Computed values

NaSrHgBi [F-43m], -4.5% biaxial strain in the (001) plane, other dimensions held; GGA-PBEsol; calculated smallest direct gap 0.261 eV
Na2Se5 [C2/m]; HSE03; calculated smallest direct gap 1.403 eV; median energy of the optical transitions 3.201 eV
Sn2PtS6, freestanding sheet; WC; calculated smallest direct gap 1.900 eV
ordered Mg2SnS0.5Te2.5 [P3m1]; HSE; calculated smallest direct gap 1.069 eV
naphthalene [P21/c], at 1.5 GPa; B3PW91; calculated smallest direct gap 4.269 eV [experimental value: C10H8 (P21/c) at ambient pressure: optical gap 3.9 eV (lowest singlet exciton)]
Cu2CdO4 [I41/a], -1.5% biaxial strain in the (001) plane; HSE; calculated smallest direct gap 1.716 eV; energy relative to the unstrained cell 3.577 meV/atom; mean in-plane stress, positive in tension -3.330 GPa
thallium lead trichloride [Pnma]; GW (G0W0 from r2SCAN); calculated smallest direct gap 4.502 eV
Ag2CaSiSSe3 [Cm]; r²SCAN; calculated smallest direct gap 1.949 eV
In2TeSe [P63mc]; GW (G0W0 from HSE06); calculated smallest direct gap 1.262 eV
NaAgTlAlS4 [I-4], on the lattice of CuAgTlAlS4; HSEsol; calculated smallest direct gap 2.533 eV
lithium carbodiimide [I4/mmm], -0.5% biaxial strain in the (001) plane; HSE06@PBE; calculated smallest direct gap 4.849 eV
ordered Ba0.5Sr0.5HfO3 [Fm-3m]; r2SCAN+rVV10; calculated smallest direct gap 4.278 eV
C6H12Se2 [P-1]; HSE06+D3; calculated smallest direct gap 2.907 eV
TlLiZnS2 [I-4m2]; SCAN+rVV10; calculated smallest direct gap 2.152 eV
K4WO5 [I4], +2% biaxial strain in the (110) plane, other dimensions held; HSE; calculated smallest direct gap 4.548 eV; energy relative to the unstrained cell 3.054 meV/atom; mean in-plane stress, positive in tension 1.278 GPa
CsPo [Pbam], +3% biaxial strain in the (001) plane; HSE; calculated smallest direct gap 1.292 eV; energy relative to the unstrained cell 4.151 meV/atom; mean in-plane stress, positive in tension 0.479 GPa
GaAl6NAs6 [Cm], on the lattice of GaAl6NP6; mTASK; calculated smallest direct gap 1.599 eV
C12H12O4 [C2/m], at 3 GPa; r2SCAN+D4; calculated smallest direct gap 4.594 eV
magnesium sulphide [P3m1]; DFT-LDA; calculated smallest direct gap 3.091 eV
PSe2 [C2]; rev-vdW-DF2 (remark: doubtful: it relaxed to a cell whose proportions differ from the given one's by over 8%); calculated smallest direct gap 1.175 eV
ScGe2BiTe5 [P3m1]; rev-vdW-DF2; calculated smallest direct gap 0.670 eV
HfOSe [P4/nmm], -2.25% biaxial strain in the (110) plane; GGA-PBEsol; calculated smallest direct gap 0.548 eV
InSiTe3, freestanding sheet, -3% biaxial strain in its plane; HSE; calculated smallest direct gap 1.522 eV; energy relative to the unstrained cell 18.98 meV/atom; mean in-plane stress, positive in tension -2.494 N/m
Pb3S2Te [P-3m1]; PBE0; calculated smallest direct gap 1.351 eV
theta-aluminium oxide, +2.4% uniaxial strain along [100]; GGA-PBEsol; calculated smallest direct gap 4.706 eV [experimental value: unstrained Al2O3 (R-3c): band gap 8.8 eV]
ordered PbS0.4Se0.2Te0.4 [I4mm], at 1.5 GPa; HSE; calculated smallest direct gap 0.763 eV
Tl6AlGaPtO8 [F-43m]; B3PW91; calculated smallest direct gap 2.024 eV
HgPbZn2S3Se [Cm], on the lattice of CdHgZn2S3Se; RS-DDH; calculated smallest direct gap 2.288 eV
C10H6Cl2N2S2 [P-1]; DD-r2SCANH; calculated smallest direct gap 4.519 eV
ordered W0.75Mo0.25Se1.5Te0.5 [Pmm2], +4.5% shear strain between [010] and [001]; HSE06@PBE; calculated smallest direct gap 1.324 eV
cubic double perovskite Ba2UZnO6; HISS; calculated smallest direct gap 4.524 eV
Sc2CuInO5 [P3m1], at 6 GPa; HSE; calculated smallest direct gap 0.245 eV